Simulation summary

CaTa4O11 in P6322, S substituting for O (site 3 of 3), 1 in 22 by r²SCAN+D3(BJ) => calculated maximum gap around the Fermi energy 2.858 eV, calculated E_LUMO − E_HOMO 2.858 eV; vs measured: undoped CaTa4O11 (P6322): band gap = 4.4 eV (powder)
cesium lead zinc sulfide (Cs2PbZn2S4) in C2/m, (010) surface, 6.1 Å thick by HSE03+SOC => calculated lowest direct bandgap 2.141 eV
NbMoCo4 intermetallic in R-3m by r²SCAN => DOS near EF (about ±0.4 eV) 1.084 states/eV per atom, spin polarization near the Fermi level -15.43 %, maximum local spin moment 1.860 μB
SrSc2In3 intermetallic in P4/mmm by LDA => DOS near EF (about ±0.2 eV) 0.750 states/eV per atom
Pt3Si in Pnma, Sn substituting for Si, 1 in 8 by r²SCAN+rVV10+SOC => DOS near EF (about ±0.4 eV) 0.295 states/eV per atom
barium lanthanum silver sulfide (Ba2LaAg5S6) in C2/m, tellurium on the sulfur site (Te(S)) (next to 5 Ag), 1 out of 12 by LDA (remark: doubtful: it includes the strain energy of another functional's geometry) => substitution energy 0.84 eV
Ti2PtNi2 in P4/mbm, (100) surface, 10.1 Å film by LDA => electron work function 3.77 eV
NbBSe in R-3m, 2D form, 1 monolayer by MS-PBEl (remark: doubtful: it includes the strain energy of another functional's geometry) => formation energy per atom -0.83 eV per atom